Q: What does DFT (r2SCAN) give for VSn₂ (Fddd)?
A: The average volume per atom is 20.1 Å3/atom.
In the lab, it shows a volume of 20.24 Å³/atom (diffraction).

Q: What does SevenNet-0 (machine-learned potential) give for rhombohedral germanium(II) selenide?
A: The average volume per atom is 24.5 Å3/atom.
In experiments on GeSe (Pnma), the volume is 22.91 Å³/atom (diffraction).

Q: What does DFT-PBEsol give for Ta₅Nb (P2/m)?
A: The average volume per atom is 17.7 Å3/atom.

Task: estimate the DFT-PBE result for CaPbTi₂O₆ (P4/mmm).
Answer: average volume per atom 12.1 Å3/atom

Task: estimate the MACE-MPA-0 (machine-learned potential) result for NbPt2 (Immm).
Answer: average volume per atom 16.3 Å3/atom
When it is measured, the volume is 15.60 Å³/atom (diffraction).

Q: What does DFT-PBE give for ordered YbSe₀.₅S₀.₅ (P4/mmm)?
A: The average volume per atom is 24.2 Å3/atom.

Q: What does PET-MAD-S 1.6 (machine-learned potential) give for PbCd4Se5 (Imm2)?
A: The average volume per atom is 30.8 Å3/atom.

Task: estimate the DFT-PBEsol result for Al2AsSb (R3m).
Answer: average volume per atom 26.0 Å3/atom

Task: estimate the DFT (LDA) result for FePtNi₂ (Pmmm).
Answer: average volume per atom 11.6 Å3/atom

Task: estimate the MACE-MPA-0 (machine-learned potential) result for MgCdZn3O5 (Cm).
Answer: average volume per atom 13.2 Å3/atom

Q: What does r²SCAN+D3(BJ)-ATM give for spinel trisilicon tetranitride?
A: The average volume per atom is 8.2 Å3/atom.
When Si3N4 (P63/m) is measured, the volume is 10.39 Å³/atom (150 K, diffraction).

Task: estimate the PBEsol+D3(BJ)-ATM result for Zn3HgTe4 (P-43m).
Answer: average volume per atom 28.5 Å3/atom

Task: estimate the PET-OMat-S (machine-learned potential) result for Ge₂SiN₄ (R3m).
Answer: average volume per atom 9.6 Å3/atom

Task: estimate the Stillinger-Weber (force field) result for ordered Cd₀.₂Hg₀.₈S (F222).
Answer: average volume per atom 25.1 Å3/atom

Q: What does DFT-PBEsol give for bismuth antimonide (P2/c)?
A: The average volume per atom is 32.4 Å3/atom.

Task: estimate the SevenNet-l3i5 (machine-learned potential) result for calcite LuBO3 (R-3c).
Answer: average volume per atom 11.4 Å3/atom
Experiment gives it a volume of 11.31 Å³/atom (diffraction).